Calculated properties

manganosite (manganese(II) oxide) by LDA => mean atomic volume 9.9 Å^3/atom [experiment: volume 10.97 Å³/atom (diffraction)]
W5B21 [P63/m] by BLYP => mean atomic volume 8.8 Å^3/atom